DFT results

[LC-ωPBE] C₂Cl₄N₃P [Cmcm, orthorhombic], under an applied pressure of 2 GPa: calculated band gap = 10.79 eV
[hybrid DFT (HSE06)] NpAlGa [P6/mmm, hexagonal], biaxial ε∥ = +3.6%, (0001) plane: calculated band gap = 0.00 eV
[hybrid DFT (HSE06)] Ir4Cd3Si [I4/mmm]: calculated band gap = 0.00 eV
[HSE03] rocksalt InTe, +1% strain applied along the [110] axis: calculated band gap = 0.00 eV [observed: unstrained InTe (I4/mcm): band gap = 0.22 eV (polycrystal, optical absorption)]
[DFT-PBEsol] Mo2Cu3Ni3 [P-6m2]: calculated band gap = 0.00 eV
[hybrid DFT (HSE06)] CuInSnSe₄ [Imma, orthorhombic]: calculated band gap = 0.51 eV [observed: CuInSnSe4 (tetragonal): band gap = 0.71 eV]
[r²SCAN+SOC] Au₃AgIn₃Sb₂ [I-4m2, tetragonal], biaxial ε∥ = -3%, (110) plane: calculated band gap = 0.00 eV
[MVS] SnZnS₂ [P-3m1, trigonal]: calculated band gap = 0.00 eV
[HISS+SOC] PbSeS [P4/mbm, tetragonal]: calculated band gap = 0.25 eV
[v2-sregTM] SrMoF6 [C2/m]: calculated band gap = 0.00 eV
[BLYP] Hf5Ru4Co [P4/mmm]: calculated band gap = 0.00 eV
[DFT (r2SCAN)] W4Ta3Mo9 [Pm-3m], +1.6% biaxial strain in the (110) plane: calculated band gap = 0.00 eV
[DFT-PBEsol] Pt₂ZnIn₂ [P-3m1, trigonal], under an applied pressure of 8 GPa: calculated band gap = 0.00 eV
[rev-vdW-DF2] Ti2SSe3 [P-1]: calculated band gap = 0.00 eV
[PBEsol+DMFT] C4H14Br2CoN2O6 [P21/c]: calculated band gap = 3.16 eV
[DFT (LDA)] SrPbHf₂O₆ [Imm2, orthorhombic]: calculated band gap = 3.45 eV
[DFT-PBEsol] Pb₃Sn₂CdTe₆ [C2/m, monoclinic], under an applied pressure of 0.5 GPa: calculated band gap = 0.00 eV
[GLLB-SC] BaO [P63mc]: calculated band gap = 5.36 eV [observed: BaO (Fm-3m): band gap = 4.2 eV (single crystal)]
[SCAN] Sc2PdSb3 [P-4m2], +1.5% biaxial strain in the (001) plane, other dimensions held: calculated band gap = 0.00 eV
[r²SCANh] LaNa₃Te₃ [R-3, rhombohedral]: calculated band gap = 3.09 eV
[DFT-PBEsol] CaCoNiGe₂ [I-4m2, tetragonal]: calculated band gap = 0.00 eV
[hybrid DFT (HSE06)] ordered Sn₀.₅Ge₀.₅TlP₂ [Fmm2, orthorhombic]: calculated band gap = 0.00 eV
[PBEsol+D3] La₂SnBr₂ [R-3m, rhombohedral], biaxial ε∥ = +1%, (0001) plane (remark: doubtful: the gap is so narrow that the bands may be crossed or inverted): calculated band gap = 0.10 eV
[SCAN+rVV10] CuCoSnSe4 [Imma]: calculated band gap = 0.30 eV
[rev-vdW-DF2] Cu₂PbSe₂Te [Imm2, orthorhombic]: calculated band gap = 0.00 eV
[HSE06+D3(BJ)] C₄H₅N₃O₂ [P1, triclinic], under an applied pressure of 4.5 GPa: calculated band gap = 3.12 eV
[hybrid DFT (HSE06)] Y₄BiSb₃ [Cmmm, orthorhombic], under an applied pressure of 2 GPa: calculated band gap = 0.00 eV
[DFT (LDA)] Ni₂PdSn₂ [P3m1, trigonal], biaxial ε∥ = +1%, (0001) plane: calculated band gap = 0.00 eV
[TASK] Cs2NaYbCl6 [Fm-3m], -2.4% biaxial strain in the (001) plane (remark: 4f levels left out): calculated band gap = 7.20 eV [observed: Cs2NaYbCl6 (Fm-3m): optical gap = 4.12 eV (nanostructure, UV-vis absorption)]
[HLE17] Sr₄AuZn₃ [Pmm2, orthorhombic], biaxial ε∥ = -3%, (001) plane: calculated band gap = 0.00 eV
[MN15] C₂₈H₁₈N₂O₂ [P2₁/c, monoclinic]: calculated band gap = 2.64 eV [observed: C28H18N2O2 (P21/c): optical gap = 1.7 eV (film, UV-vis absorption edge)]
[hybrid DFT (HSE06)] Ag₃RuF₇ [Cm, monoclinic]: calculated band gap = 1.96 eV